Computed values

We ran MACE-MPA-0 (machine-learned potential) on L12 AlCo₃ and found that its G_H is 51.72 GPa, its Hill-averaged Young's modulus is 140.3 GPa, its elastic tensor component C11 is 185.4 GPa, its elastic tensor component C12 is 151.8 GPa, its elastic tensor component C44 is 104.7 GPa and its ν_H is 0.356.
When MgPbF₆ (space group P4/mmm, No. 123) (under an applied pressure of 4.5 GPa) is calculated with PBEsol, the atomic volume is 16.8 Å3/atom. Experiment gives MgPbF6 (R-3) at ambient pressure a volume of 13.88 Å³/atom (diffraction).
We ran LDA on LaNdH6 (space group R-3m) (-3% uniaxial strain along [11-20]) and found that its largest atomic spin magnetic moment is 3.135 μ_B.
We ran LDA on CoSbH₃ (space group Cmcm, No. 63) and found that its density of states within about 0.2 eV of the Fermi energy is 0.149 states/eV per atom.
When LaScO₃ (space group P3m1, No. 156) is calculated with r²SCAN, the directional harmonic mean hole mass ⟨1/m_h*⟩⁻¹ is 1.985 m_0.
When 1T-PtTe₂ (+2% equibiaxial strain in (10-10), other strain components zero) is calculated with PBE+D3(BJ), the density of states within about 0.2 eV of the Fermi energy is 0.428 states/eV per atom, the strain energy per atom is 9.388 meV per atom and the mean in-plane stress σ_∥ (positive = tensile) is 2.987 GPa.
When ordered CrSe₀.₅Te₀.₅ (space group Amm2, No. 38) (-0.75% (100) biaxial strain) is calculated with MACE-MPA-0 (machine-learned potential), the atomic volume is 21.2 Å3/atom.
We ran PBE on YMn₂O₄ (space group C2/c, No. 15) (-1% (001) biaxial strain) (remark: not the ground state) and found that its longest Y–X distance (X = first-shell neighbor) is 2.286 angstrom and its strain along the (001) plane normal is 1.161 %.
When RuRh (space group C2/m) (+0.8% biaxial strain in the (100) plane) is calculated with PBE, the lattice parameter a is 8.927 angstrom, the length of lattice vector b is 2.713 angstrom, the lattice constant c is 4.720 angstrom, the ρ is 12.03 g/cm^3, the nearest-neighbor distance averaged over all atoms is 2.681 angstrom and the minimum distance from Ru to its nearest neighbors is 2.675 angstrom.
We ran PBEsol on ordered Si₂.₅Ge₀.₅N₄ (space group Cc, No. 9) (-1.6% strain applied along the [100] axis) and found that its atomic volume is 10.7 Å3/atom.
When ordered Cd₀.₅Hg₀.₅Br₂ (space group P-4m2, No. 115) (+0.75% (001) biaxial strain) is calculated with PBE+D3(BJ), the strain along the (001) plane normal is -1.231 %.
We ran PBEsol on FeBiCl (space group Pmn21) and found that its magnetization M is 0.89 μB/atom.
When Cs₃SbAsBr₉ (space group P3m1, No. 156) (lattice parameters set to Cs₃SbAsI₉ values) is calculated with TPSS, the computed minimum direct band gap is 2.472 eV.
When a two-dimensional (2D) nanosheet of ReSSe is calculated with PBEsol, the ΔE_f is -0.33 eV/atom.
When GeSi₂ (space group Imma, No. 74) (under an applied pressure of 3 GPa) is calculated with PET-OMAD-S (machine-learned potential), the atomic volume is 20.1 Å3/atom.
We ran LDA on hexagonal InGaO₃ and found that its directional harmonic mean hole mass ⟨1/m_h*⟩⁻¹ is 1.576 m_0.
We ran HSE03 on Pb₃STe₂ (space group I4/mmm, No. 139) and found that its computed VBM–CBM gap is 0.61 eV.
When NaBiZr₂O₆ (space group R3, No. 146) is calculated with r²SCAN, the atomic volume is 13.7 Å3/atom.
We ran r²SCAN on HfTiO4 (space group I-4m2) and found that its atomic volume is 12.8 Å3/atom.
We ran PBEsol on MnPtNi6 (space group P4/mmm) and found that its magnetization M is 0.82 μB/atom.
When InPb₂N (space group P6₃/mmc, No. 194) is calculated with MACE-MPA-0 (machine-learned potential), the G_H is 10.52 GPa, the Hill-averaged Young's modulus is 28.66 GPa, the elastic tensor component C11 is 61.03 GPa, the elastic tensor component C12 is 29.60 GPa, the elastic tensor component C13 is 21.97 GPa and the elastic tensor component C33 is 47.29 GPa.
When a two-dimensional (2D) nanosheet of ordered Cd₀.₅Zn₀.₅F₂ (+3.6% uniaxial strain along the shortest lattice vector, other dimensions fixed) is calculated with PW91, the directional harmonic mean hole mass ⟨1/m_h*⟩⁻¹ is 2.981 m_0.
When zinc-blende GaN (space group F-43m) (+3% uniaxial strain along [111], other dimensions held) is calculated with PBE, the lowest zone-center optical phonon frequency (negative if imaginary) is 472.4 cm^-1.
We ran PBE+D3(BJ) on WNbS₃Se (space group P3m1, No. 156) and found that its ρ is 6.720 g/cm^3, its nearest-neighbor distance averaged over all atoms is 2.457 angstrom, its lattice parameter a is 3.260 angstrom, its lattice constant c is 12.13 angstrom and its Nb-site bond length averaged over the 6 nearest neighbours is 2.457 angstrom.